First-principles data

Calculations on HgZn$_{5}$Te$_{6}$ (Cm, #8) with DFT-LDA yield an E$_{f}$ of -0.4 eV per atom.
With DFT (PBE), we obtain for GaAl$_{5}$Sb$_{3}$As$_{3}$ (Pm, #6) (+1.5% uniaxial strain parallel to [001]) a calculated minimum direct band gap of 0.558 eV.
With DFT (PBEsol), we obtain for alpha-hafnium metal ((10$\bar{1}$0) in-plane biaxial strain of +1.5%, no out-of-plane cell relaxation) a near-Fermi-level density of states (DOS, window half-width ≈ 0.2 eV) of 0.820 states/eV per atom, a mean Fermi speed of 3.839 10⁵ m/s, an E$_{strain}$ of 8.137 meV atom⁻¹ and a mean in-plane normal stress in the tension-positive convention of 3.954 GPa.
Calculations on Rh3Pb2S2 (R-3m) with SevenNet-0 (machine-learned potential) yield an E$_{f}$ of -0.4 eV per atom.
With DFT (PBE), we obtain for Pt3Ni4 (Cm) (spins alternating (010) planes) an average volume per atom of 13 Å³/atom.
With DFT (PBEsol), we obtain for Ba$_{2}$HfPbO$_{6}$ (P4/mmm, #123) (at 8 GPa) a lattice constant a of 4.149 Å, a lattice parameter c of 8.273 Å, a volumetric mass density of 8.820 g/cm^3, an average nearest-neighbor distance of 2.226 Å and a mean distance d$_{avg}$ of the 6 nearest atoms from the Pb site of 2.089 Å.
Calculations on InGa$_{2}$AlO$_{6}$ (R3, #146) with DFT (PBE) yield a lattice constant a of 5.143 Å, a lattice parameter c of 13.65 Å, a volumetric mass density of 6.009 g/cm^3, an average nearest-neighbor distance of 1.953 Å, a minimum first-shell distance around O of 1.913 Å and a longest O–X distance (X = first-shell neighbor) of 2.292 Å.
With PET-MAD-S 1.6 (machine-learned potential), we obtain for NaBaGaF$_{6}$ (P312, #149) a C44 of 31.80 GPa.
Calculations on MgZnO$_{2}$ (P3m1, #156) (uniaxially strained by +3% along [0001], zero transverse strain) with WC yield a calculated minimum direct band gap of 1.614 eV. Measurements on MgZnO2 (alloy, P63mc) find a band gap of 4.5 eV (film).
With AM05, we obtain for MnPtSb (F-43m) (remark: without LO-TO splitting) an ω$_{max}$(Γ) of 181 cm^-1.
With DFT-LDA, we obtain for Au$_{4}$Cu$_{2}$Pd$_{3}$In$_{3}$ (P3m1, #156) (remark: doubtful: it includes the strain energy of another functional's geometry) an E$_{f}$ of 0.1 eV per atom.
With CHGNet 0.3.0 (machine-learned potential), we obtain for HgZnSSe (R3m, #160) an average volume per atom of 25 Å³/atom.
With GW (G0W0@PBE), we obtain for RbLiS$_{2}$ (P3m1, #156) a calculated bandgap of 3.1 eV.
Calculations on hcp Ag (P63/mmc) (-3% biaxial strain in the (0001) plane, other dimensions held) with PET-OMat-S (machine-learned potential) yield a lowest Γ-point phonon frequency excluding acoustic modes (imaginary reported as negative) of 63.60 cm^-1.
Calculations on MoAl$_{2}$B$_{2}$ (Imm2, #44) (cell parameters taken from CrAl$_{2}$B$_{2}$) with mBJ yield a calculated bandgap of 0.0 eV.
Calculations on Na$_{4}$H$_{3}$F (Pm$\bar{3}$m, #221) (-0.5% uniaxial strain parallel to [110]) with rev-vdW-DF2 yield a conduction-band effective mass of 0.42 m₀.
Calculations on Mg$_{2}$SnZrS$_{2}$O$_{4}$ (I4/m, #87) with DFT-LDA yield an E$_{f}$ of -2.0 eV per atom.
Calculations on SiO2 (Cmce) (+0.5% uniaxial strain along [010]) with BKS (force field) yield an average volume per atom of 18 Å³/atom. In experiments on unstrained SiO2 (P3221), the volume is 13.03 Å³/atom (diffraction).
Calculations on cubic rubidium hexabromostannate(IV) with PBE0@PBE yield a calculated bandgap of 3.0 eV.
With revTPSS, we obtain for InAlPAs (Pmm2, #25) (at 1 GPa) a calculated bandgap of 1.2 eV.
With MACE-MPA-0 (machine-learned potential), we obtain for Ta$_{3}$W$_{2}$N$_{5}$ (Amm2, #38) a lowest Γ-point phonon frequency excluding acoustic modes (imaginary reported as negative) of 66.16 cm^-1.
With SevenNet-l3i5 (machine-learned potential), we obtain for ZnTe (zinc telluride) (P6$_{3}$mc, #186) (initially P63mc, polymorph 1) an E$_{f}$ of -0.5 eV per atom. In the lab, ZnTe (F-43m) shows a formation enthalpy of -117.57 kJ/mol, or -0.60927 eV/atom.
With DFT (PBE), we obtain for Ga$_{2}$SiO$_{5}$ (Pnnm, #58) a conduction-band effective mass of 0.35 m₀.
With r2SCAN+D3(BJ)-ATM, we obtain for Ca$_{3}$Cu$_{2}$O$_{4}$Cl$_{2}$ (I4/mmm, #139) (+2.4% uniaxial strain parallel to [001]) a near-Fermi-level density of states (DOS, window half-width ≈ 0.4 eV) of 0.136 states/eV per atom.